When Cd$_{3}$S$_{2}$Te (Imm2) is calculated with HISS+SOC, the calculated minimum vertical band gap is 1.670 eV.
When In$_{2}$TeSe (P-3m1) is calculated with DFT (LDA) (remark: doubtful: the gap is so narrow that the bands may be crossed or inverted), the calculated minimum vertical band gap is 0.069 eV.
We ran DFT-HSE06 on the (11-20) facet of calcium nitride hydride (R-3m) (7.1 Å thin film) and found that its calculated minimum vertical band gap is 1.971 eV.
We ran HISS on the (100) surface of MgSnN2 (Pna21) (8.9 Å film) and found that its calculated minimum vertical band gap is 1.850 eV. Experimentally, bulk MgSnN2 (alloy, Fm-3m) has a band gap of 2.3 eV.
We ran EV93 on the (010) facet of Li$_{2}$PbGeS$_{3}$Se (Cm) (9.2 Å thin film) and found that its calculated minimum vertical band gap is 2.529 eV.
When the (11-20) facet of Ba$_{2}$AuP (R3m) (11.4 Å thin film) is calculated with HISS+SOC, the calculated minimum vertical band gap is 1.277 eV.
We ran HSEsol on the (10-10) facet of SrSn$_{2}$Se$_{3}$ (P-3m1) (7.4 Å thin film) and found that its calculated minimum vertical band gap is 0.849 eV.
When the (100) facet of CsYbI$_{3}$ (Pnma) (8.6 Å thin film) is calculated with HSE12 (remark: 4f levels left out), the calculated minimum vertical band gap is 4.920 eV.
When the (0001) facet of α-quartz silica (7.3 Å thin film) is calculated with HSE06@PBE, the calculated minimum vertical band gap is 5.684 eV. When bulk SiO2 (P42/mnm) is measured, the optical gap is 8.75 eV (single crystal, 290 K, optical absorption threshold).
When a sheet of In2Sb2Se3Te3 (C2/m) (2 layers) is calculated with HSE06+D3(BJ), the calculated minimum vertical band gap is 1.203 eV.
We ran GW (G0W0@r2SCAN) on the (110) facet of chalcopyrite GaAlAs$_{2}$ (10.0 Å thin film) and found that its calculated minimum vertical band gap is 2.343 eV.
When CsPSSe2 (Immm) is calculated with DFT-HSE06, the calculated minimum vertical band gap is 2.411 eV.
When Ga$_{2}$AlAsSe$_{3}$ (Cm) is calculated with HSE12, the calculated minimum vertical band gap is 1.698 eV.
When a (110) film of TiRhAs (about 8 Å thick (on the ordered crystal's own axes), with P for the outermost As) is calculated with HSE03, the calculated minimum vertical band gap is 0.395 eV.
We ran DFT-PBEsol on the (001) facet of perovskite SrIrO$_{3}$ (Pnma) (11.0 Å thin film) (remark: doubtful: the gap is so narrow that the bands may be crossed or inverted) and found that its calculated minimum vertical band gap is 0.078 eV.
We ran HSEsol on tristrontium dibismuthide (P-3m1) and found that its calculated minimum vertical band gap is 0.584 eV.
When the (100) facet of TaWO$_{4}$ (Pmn2$_{1}$) (5.5 Å thin film) is calculated with DFT-HSE06, the calculated minimum vertical band gap is 0.990 eV.
When the (010) facet of Tl$_{2}$Cu$_{2}$HfSe$_{4}$ (C2/m) (3.8 Å thin film) is calculated with DFT-PBEsol, the calculated minimum vertical band gap is 1.258 eV.
We ran r2SCAN+D3(BJ)-ATM+SOC on the (100) facet of niobium oxide arsenate (P4/n) (16.5 Å thin film) and found that its calculated minimum vertical band gap is 3.070 eV.
When the (010) facet of PbSnSSe (P2$_{1}$/m) (4.2 Å thin film) is calculated with DFT-HSE06, the calculated minimum vertical band gap is 2.122 eV.
We ran DFT-HSE06 on the (100) facet of Li$_{2}$RaSnSe$_{4}$ (I-42m) (3.6 Å thin film) and found that its calculated minimum vertical band gap is 2.761 eV.
We ran r2SCAN+rVV10 on the (010) facet of cobaltite (cobalt sulfarsenide) (16.5 Å thin film) and found that its calculated minimum vertical band gap is 0.385 eV.
We ran HISS on the (001) facet of CoVO$_{4}$ (C2/m) (11.8 Å thin film) and found that its calculated minimum vertical band gap is 3.402 eV.
We ran HISS on the (110) facet of Li$_{2}$CaBr$_{4}$ (C2/m) (4.0 Å thin film) and found that its calculated minimum vertical band gap is 5.965 eV.